Computed values

vacancy-ordered double perovskite rubidium hexachlorozirconate (space group Fm-3m) by MS1 => volume per atom 31 A^3/atom [expt.: volume 29.29 Å³/atom (diffraction)]
MnCo4 (110) (space group I4/m), 7.7 Å thick film by BEEF-vdW => vacuum work function 4.6 eV
Sc2Ru6B (space group Fm-3m) by PET-MAD-S 1.6 (machine-learned potential) => volume per atom 14 A^3/atom
orthorhombic CsAgCl2 (001), 11.1 Å thick film by revTPSS => ionization potential (IP) 5.4 eV
Rb2As2SSe3 (space group P1), neutral Se-on-S antisite, 32-atom cell, from the pure elements by r2SCAN+rVV10 => energy of formation 0.3 eV
Sc5AuCu4 (space group P4/mmm) by r2SCAN+D3(BJ) => ΔHf -0.4 eV atom⁻¹
TaMo2BC (space group Pmc21) by rev-vdW-DF2 => calculated VBM–CBM gap 0.0 eV
rhombohedral KNbO3 (space group R3m) by DFT-LDA => electron band mass 0.85 m_e